{"compound": "ZnTe", "method": "LAK", "remark": "without LO-TO splitting", "maximum zone-center phonon frequency (no LO-TO splitting) [cm-1]": 171, "expt.": "highest zone-centre phonon = 177 cm⁻¹ (zinc blende, single crystal, 300 K, off-resonance Raman)"}
{"compound": "pyrophanite (MnTiO3)", "space_group": "R-3", "method": "DFT (PBE)", "remark": "without LO-TO splitting", "maximum zone-center phonon frequency (no LO-TO splitting) [cm-1]": 625, "expt.": "highest zone-centre phonon = 684 cm⁻¹ (ilmenite, ceramic, 300 K, Raman spectroscopy)"}
{"compound": "Be", "space_group": "P6_3/mmc", "method": "vdW-DF3-opt2", "remark": "without LO-TO splitting", "maximum zone-center phonon frequency (no LO-TO splitting) [cm-1]": 697}
{"compound": "ZnMn2O4", "space_group": "I4_1/amd", "method": "PBEsol, harmonic, on the crystal relaxed again in that", "remark": "without LO-TO splitting", "maximum zone-center phonon frequency (no LO-TO splitting) [cm-1]": 655, "expt.": "highest zone-centre phonon = 679 cm⁻¹ (tetragonal spinel, ceramic, 300 K, micro-Raman scattering)"}
{"compound": "URu2Si2", "space_group": "I4/mmm", "method": "r2SCAN+D4", "remark": "without LO-TO splitting", "maximum zone-center phonon frequency (no LO-TO splitting) [cm-1]": 426, "expt.": "highest zone-centre phonon = 434 cm⁻¹ (body-centred tetragonal, single crystal, 300 K, Raman scattering)"}
{"compound": "rutile SnO2", "method": "PET-MAD, harmonic, on a structure that the potential relaxed and DFT didn't", "remark": "without LO-TO splitting", "maximum zone-center phonon frequency (no LO-TO splitting) [cm-1]": 759, "expt.": "highest zone-centre phonon = 777 cm⁻¹ (rutile, single crystal, B2g mode)"}
{"compound": "YbTe", "space_group": "Fm-3m", "method": "DFT (PBEsol)", "remark": "without LO-TO splitting", "maximum zone-center phonon frequency (no LO-TO splitting) [cm-1]": 125, "expt.": "zone-centre TO phonon = 98 cm⁻¹ (IR)"}
{"compound": "orthorhombic Ta3N5", "method": "r2SCAN, harmonic", "remark": "without LO-TO splitting", "maximum zone-center phonon frequency (no LO-TO splitting) [cm-1]": 898, "expt.": "Ta3N5 (orthorhombic Ta3N5, Cmcm): highest zone-centre phonon = 910 cm⁻¹ (film, 300 K, Raman spectroscopy)"}
{"compound": "Cs2AgBiBr6 double perovskite", "method": "PBEsol, harmonic, on the crystal relaxed again in that", "remark": "without LO-TO splitting", "maximum zone-center phonon frequency (no LO-TO splitting) [cm-1]": 175, "expt.": "highest zone-centre phonon = 177.3 cm⁻¹ (single crystal, multi-wavelength Raman spectroscopy)"}
{"compound": "matlockite-type BiOCl", "method": "DFT (PBEsol)", "remark": "without LO-TO splitting", "maximum zone-center phonon frequency (no LO-TO splitting) [cm-1]": 471}
{"compound": "RuO2", "space_group": "P4_2/mnm", "method": "optB86b-vdW", "remark": "without LO-TO splitting", "maximum zone-center phonon frequency (no LO-TO splitting) [cm-1]": 704, "expt.": "highest zone-centre phonon = 716 cm⁻¹ (rutile, single crystal, B2g, highest of Raman-active modes only, Raman scattering)"}
{"compound": "Ca12Al14O33", "space_group": "I-4", "method": "rVV10", "remark": "without LO-TO splitting", "maximum zone-center phonon frequency (no LO-TO splitting) [cm-1]": 897}